First-principles data

| Formula | Symmetry | Case | Theory | Result | observed |
|---|---|---|---|---|---|
| N2NbTi2 | R3m, rhombohedral | - | PBE | DOS within ~0.2 eV of EF 0.417 states/eV per atom | - |
| YPtZn | I4mm | - | MS2 | DOS within ~0.2 eV of EF 0.431 states/eV per atom; mean carrier speed at the Fermi energy 5.268 10⁵ m/s | - |
| MoNbAg2Al4 | Pmm2 | -2.4% biaxial strain in the (100) plane, other dimensions held | PBE | DOS within ~0.2 eV of EF 0.576 states/eV per atom | - |
| stannite Cu2MnS4Sn | I-42m, tetragonal | (110)-plane biaxial strain: +2% | PBEsol | DOS within ~0.2 eV of EF 0.141 states/eV per atom; spin polarization near the Fermi level 19.89 %; largest local spin magnetic moment μ_spin 4.033 μ_B; strain-induced change in total energy 5.589 meV atom⁻¹; average in-plane normal stress (+ tensile, − compressive) 2.374 GPa | unstrained Cu2MnS4Sn (I-42m): ordered moment = 4.28 μB (single crystal, for Mn, 2 K, single-crystal neutron diffraction) |
| CoNi3Si4 | R3 | +6.75% shear strain between [0001] and [11-20] | r2SCAN | DOS within ~0.2 eV of EF 0.281 states/eV per atom | - |
| CMoN2Nb2 | P3m1, trigonal | - | AM05 | DOS within ~0.2 eV of EF 0.498 states/eV per atom | - |
| HfNi4Sn | F-43m, cubic | (001)-plane biaxial strain: +1% | r2SCAN | DOS within ~0.2 eV of EF 0.826 states/eV per atom; strain-induced change in total energy 2.009 meV atom⁻¹; average in-plane normal stress (+ tensile, − compressive) 2.480 GPa | - |
| NbMoN2Cl2 | P-6m2 | - | optB88-vdW | DOS within ~0.2 eV of EF 0.818 states/eV per atom | - |
| ClCuMgP | Pmm2, orthorhombic | - | r2SCAN | DOS within ~0.2 eV of EF 0.239 states/eV per atom; mean carrier speed at the Fermi energy 4.883 10⁵ m/s | - |
| bcc Nb | - | - | r2SCAN | DOS within ~0.2 eV of EF 1.470 states/eV per atom; mean carrier speed at the Fermi energy 5.741 10⁵ m/s | - |
| AuIrMn3Mo3 | Pm, monoclinic | - | PBEsol | DOS within ~0.2 eV of EF 1.060 states/eV per atom | - |
| ordered In0.5Ga0.5Sb0.5As0.5 | P3m1, trigonal | - | PBE | DOS within ~0.2 eV of EF 0.120 states/eV per atom | - |
| C3GeSi2 | P3m1, trigonal | - | rev-vdW-DF2 | DOS within ~0.2 eV of EF 0.231 states/eV per atom | - |
| PbSrRu2O6 | P4mm | on the lattice of PbSrSn2O6 | PBE | DOS within ~0.2 eV of EF 0.419 states/eV per atom; spin polarization near the Fermi level -41.88 % | - |
| famatinite Cu3S4Sb | I-42m, tetragonal | (100)-plane biaxial strain: +3% | PBEsol | DOS within ~0.2 eV of EF 0.275 states/eV per atom; strain-induced change in total energy 8.074 meV atom⁻¹; average in-plane normal stress (+ tensile, − compressive) 2.292 GPa | - |
| As2Hf3S3 | P-62m, hexagonal | using the Hf3P2S3 cell parameters | PBE | DOS within ~0.2 eV of EF 0.147 states/eV per atom | - |